crystal	space group	case	experiment	theory	remark	result
CoRhAl2	No. 123	at 12 GPa	-	DFT (LDA)	-	magnetization M 0.00 Bohr magnetons per atom
TaNbN2	No. 187	+2% biaxial strain in the (0001) plane, other dimensions held	-	PET-OMAD-S (machine-learned potential)	-	elastic strain energy 17.73 meV atom⁻¹; mean in-plane stress σ_∥ (positive = tensile) 13.00 GPa
In4Te2SeS	P3m1	-1.5% biaxial strain in the (0001) plane	-	HSE06@PBE	-	theoretical E_g 0.99 eV
CdS	No. 186	-	CdS (α (hexagonal), P63mc): formation enthalpy = -162 kJ/mol (298 K)	DFT-PBE	doubtful: it includes the strain energy of another functional's geometry	formation energy per atom -0.63 eV/atom
HfZrC2	No. 74	-	-	RPBE	doubtful: it includes the strain energy of another functional's geometry	energy difference ΔE with respect to the R-3m ordered configuration -0.022 meV atom⁻¹
Pb2HfTiO6	No. 25	+1.6% biaxial strain in the (001) plane	-	MACE-MPA-0 (machine-learned potential)	-	V/N 14.1 Å³ per atom
wurtzite GaAs	-	-	GaAs (F-43m): volume = 22.59 Å³/atom (diffraction)	GFN1-xTB (tight binding)	-	V/N 24.1 Å³ per atom
rutile TiO2	-	-	-	revPBE	doubtful: it includes the strain energy of another functional's geometry	energy difference ΔE relative to the anatase polymorph 43.90 meV atom⁻¹
MgCdAl4O8	No. 216	-	-	rSCAN	-	electron effective mass 0.35 mₑ
WTi2	I4/mmm	-0.75% biaxial strain in the (001) plane	-	PET-OMAD-S (machine-learned potential)	-	V/N 16.0 Å³ per atom
Fe5Co2MnPtNi	Pm	-	-	DFT-PBEsol	-	magnetization M 1.99 Bohr magnetons per atom
Al3P2As	No. 119	-	-	rev-vdW-DF2	-	elastic stiffness coefficient c13 57.60 GPa; elastic stiffness coefficient c33 117.6 GPa; elastic stiffness coefficient c44 57.93 GPa; polycrystalline Poisson's ratio ν (Hill average) 0.259; calculated Vickers hardness (empirical relation) 6.752 GPa; polycrystalline longitudinal elastic wave velocity v_l 7.014 km s⁻¹
wurtzite InN	P63mc	-1.2% biaxial strain in the (11-20) plane	-	WC	-	elastic strain energy 3.147 meV atom⁻¹; mean in-plane stress σ_∥ (positive = tensile) -2.537 GPa
L12 NbRh3	-	-	-	vdW-DF-cx	-	density of states within about 0.2 eV of the Fermi energy 0.571 states/eV per atom; average band velocity magnitude at E_F 5.276 10⁵ m/s; G_Hill 163.6 GPa; VRH Young's modulus 411.2 GPa; elastic stiffness coefficient c11 439.5 GPa; elastic stiffness coefficient c12 202.6 GPa
GaBNSb	No. 25	on the lattice of AlBNSb	-	DFT-PBEsol	-	mean nearest-neighbour (NN) spacing 1.888 Å; mean bond length between the Ga site and its 2 nearest neighbours 2.084 Å
Mn4SiGe3	R3	+3% biaxial strain in the (11-20) plane	-	PET-OMat-S (machine-learned potential)	-	elastic strain energy 19.02 meV atom⁻¹; mean in-plane stress σ_∥ (positive = tensile) 7.263 GPa
LaCuOS	No. 129	-2% biaxial strain in the (001) plane	unstrained LaCuOS (P4/nmm): a = 3.996, c = 8.517 Å (powder, X-ray diffraction); unstrained LaCuOS (P4/nmm): density = 6.14 g/cm³ (measured density)	DFT-PBEsol	-	lattice parameter along the a axis 3.857 Å; unit-cell parameter c 8.564 Å; mass density 6.529 g/cm^3; mean nearest-neighbour (NN) spacing 2.347 Å; distance from sulfur to the closest atom in its first coordination shell 2.370 Å; maximum first-shell S–neighbour separation r_max 2.370 Å
BaSrZrGeO6	F-43m	-	-	MACE-MPA-0 (machine-learned potential)	-	V/N 13.3 Å³ per atom
Hf3TiO8	No. 123	-	-	DFT-PBEsol	doubtful	electron effective mass 1.47 mₑ
Mg2AsI	No. 160	+3% biaxial strain in the (0001) plane, other dimensions held	-	PET-OMAD-S (machine-learned potential)	-	elastic strain energy 13.76 meV atom⁻¹; mean in-plane stress σ_∥ (positive = tensile) 2.219 GPa
rock-salt ScN	-	-	smallest direct gap = 2.1 eV (rock-salt)	BLYP	-	theoretical E_g^dir 1.042 eV
stishovite (SiO2)	No. 136	-	volume = 7.76 Å³/atom (diffraction)	r2SCAN+D3(BJ)	-	V/N 7.7 Å³ per atom
Hg3ZnSSe3	No. 160	on the lattice of Cd3ZnSSe3	-	DFT-PBE	-	bulk modulus B 53 GPa
AlBN2	Cm	-0.8% biaxial strain in the (100) plane	-	GW (G0W0@PBE)	-	theoretical E_g^dir 5.039 eV
AuGaSSe	-	2D slab	-	PBE+D4	-	density of states within about 0.2 eV of the Fermi energy 0.566 states/eV per atom
TiGe2S2O4	No. 1	on the lattice of SnGe2S2O4	-	DFT-r2SCAN	-	theoretical E_g^dir 2.632 eV
InBN2	P-4m2	-	-	DFT-PBEsol	-	wavenumber of the lowest-lying optical phonon at the Brillouin zone centre (negative if imaginary) 242.7 cm^-1
zinc-blende GaN	-	+3% biaxial strain in the (110) plane	unstrained GaN (P63mc): volume = 11.52 Å³/atom (diffraction)	Stillinger-Weber (force field)	-	V/N 11.9 Å³ per atom
SnSi2CGe2	Imm2	+2% biaxial strain in the (001) plane	-	DFT-PBEsol	-	elastic strain energy 6.355 meV atom⁻¹; mean in-plane stress σ_∥ (positive = tensile) 2.620 GPa
Ru3NiSi8	No. 47	-	-	MACE-MPA-0 (machine-learned potential)	doubtful: it relaxed to a cell whose proportions differ from the given one's by over 8%; without LO-TO splitting	ω_max(Γ) 395 cm^-1
Sc2GaAlO6	Cm	-1% uniaxial strain along [010]	-	DFT-HSE06	-	theoretical E_g^dir 4.659 eV
Sc2Ta2Al3	P6/mmm	+0.5% biaxial strain in the (0001) plane	-	PET-OMat-S (machine-learned potential)	-	V/N 18.5 Å³ per atom